DFT results

chalcopyrite ZnSnP₂ by GGA-PBE => formation energy -0.20 eV per atom; vs observed: formation enthalpy -86.6 kJ/mol
TiRuO₄ (space group Pmn2₁), -0.75% axial strain in the [001] direction by GGA-PBEsol => lattice constant a 3.013 Å, lattice constant b 9.109 Å, lattice constant c 4.529 Å, density 5.690 g/cm³, mean distance to the nearest neighbour 1.942 Å, shortest distance from O to its first shell of neighbours 1.906 Å
Ba₂ZrHfO₆ (space group P4/mmm) by GGA-PBE (remark: without LO-TO splitting) => highest zone-center phonon 750 cm⁻¹
Bi₂YAlO₆ (space group P4/mmm) by optB86b-vdW => computed band gap 0.00 eV
Na₂YTe₂F (space group Cmmm) by GGA-PBEsol => hole mass (harmonic mean over directions) 0.638 m_e, shear modulus (Hill average) 20.22 GPa, Young's modulus (Hill average) 51.67 GPa, Poisson's ratio (Hill average) 0.278, longitudinal speed of sound in a polycrystal 4.020 km/s
HgZn₅O₆ (space group P3m1) by GGA-PBE => volume 13.2 Å³ per atom
Cd₂AsVO₆ (space group Cmc2₁) by PBE+U => lattice constant a 9.006 Å, lattice constant b 11.40 Å, lattice constant c 5.237 Å
InAl2N3 (space group Cm), +1.6% biaxial strain in the (100) plane by GGA-PBE => electron effective mass 0.21 electron masses
CdMg₂ZnO₄ (space group Pm) by HSE06@PBE => computed smallest direct gap 2.965 eV
Pb2TiZrO6 (space group Amm2) by revPBE => computed smallest direct gap 2.263 eV
ZrVSe₂Te₂, sheet by PW91 (remark: doubtful) => work function 4.80 eV
sillimanite (Al₂SiO₅) by GGA-PBE => density 3.132 g/cm³, mean distance to the nearest neighbour 1.692 Å, lattice constant a 7.788 Å, lattice constant b 5.821 Å, lattice constant c 7.580 Å, mean distance from the Al site to its first shell of neighbours 1.873 Å; vs observed: density 3.25 g/cm³ (fibrolite (sillimanite)), a = 7.675, b = 5.775, c = 7.486 Å (diffraction, on the paper's own axes)
Er₂Cr₁₅Al₂ (space group R3̄m) by GGA-PBE => formation energy 0.16 eV per atom
Cd₃HgSTe₃ (space group Pm), +1% (100) biaxial strain by GGA-PBEsol => longest distance from S to its first shell of neighbours 2.660 Å, strain normal to the (100) plane -0.788 %
Au₃InGa₂C₃ (space group P6̄2m), constrained to the Tl₃InGa₂C₃ lattice by GGA-PBEsol (remark: doubtful) => density of states within about 0.2 eV of the Fermi level 0.364 states/eV per atom
V₂SSeTe₂ (space group Cm) by rVV10 => formation energy -0.52 eV per atom
C₂Si (space group P3m1), (0001) biaxial strain, ε∥ = -3.6%, ε⊥ = 0 by HSE06@PBE => computed band gap 1.78 eV
SnTe, sheet, uniaxially strained in-plane by -1.5%, normal to a shortest lattice vector by RPBE (remark: doubtful: the k-points may have missed a band edge, or a crossing of bands) => ionization energy 3.69 eV
GaTaAs₂Br₂ (space group Pm), P = 0.5 GPa by HSE06 hybrid DFT => computed smallest direct gap 1.147 eV
GaN, +3.6% (0001) biaxial strain by GW (G0W0@LDA) => computed smallest direct gap 2.343 eV; vs observed: unstrained GaN (2H, P63mc): band gap 3.4 eV
Y₃AlO₆ (space group R3) by MACE-MPA-0 (machine-learned potential) (remark: without LO-TO splitting) => highest zone-center phonon 613 cm⁻¹
Zr₂NbCN₂ (space group Pm) by GGA-PBEsol => density of states within about 0.2 eV of the Fermi level 0.535 states/eV per atom
InAlAsBi (space group R3m) by PBE0 (remark: doubtful: the run may have ended in a false, metastable or unconverged electronic or spin state) => computed smallest direct gap 0.395 eV
ScAlO3 (space group C2/m), -1.5% biaxial strain in the (001) plane by PET-OMAD-S (machine-learned potential) => energy relative to the unstrained cell 4.938 meV/atom, mean in-plane stress, positive in tension -5.211 GPa
HgBa₂CoO₄ (space group P4/mmm) by MACE-MPA-0 (machine-learned potential) (remark: without LO-TO splitting) => highest zone-center phonon 549 cm⁻¹
NbTi₃O₈ (space group Pmm2), applied [010]–[100] shear of +6.75% by GGA-PBEsol => mean distance to the nearest neighbour 1.869 Å, shortest distance from O to its first shell of neighbours 1.791 Å, longest distance from O to its first shell of neighbours 2.033 Å
rutile TiO2 (space group P42/mnm) by r2SCAN meta-GGA => computed band gap 2.21 eV; vs observed: band gap 3.0 eV (rutile, bulk)
Sn₂Ge₃SiN₈ (space group Pm), +1% (001) biaxial strain by PET-MAD-S 1.6 (machine-learned potential) => energy relative to the unstrained cell 2.238 meV/atom, mean in-plane stress, positive in tension 2.721 GPa
rock-salt YSe (space group Fm3̄m) by PW91 => volume 23.9 Å³ per atom; vs observed: volume 23.19 Å³/atom (diffraction)
LiGaS2 (space group R3m) by PET-OMat-S (machine-learned potential) => volume 20.6 Å³ per atom; vs observed: LiGaS2 (Pna21): volume 19.90 Å³/atom (diffraction)
NiAl₇ (space group Cmmm) by EAM (force field) => lowest optical phonon at the zone centre (negative if imaginary) 78.33 cm⁻¹
HfSn₃S₈ (space group R3̄m), +1.5% (0001) biaxial strain by GGA-PBEsol => electron effective mass 0.44 electron masses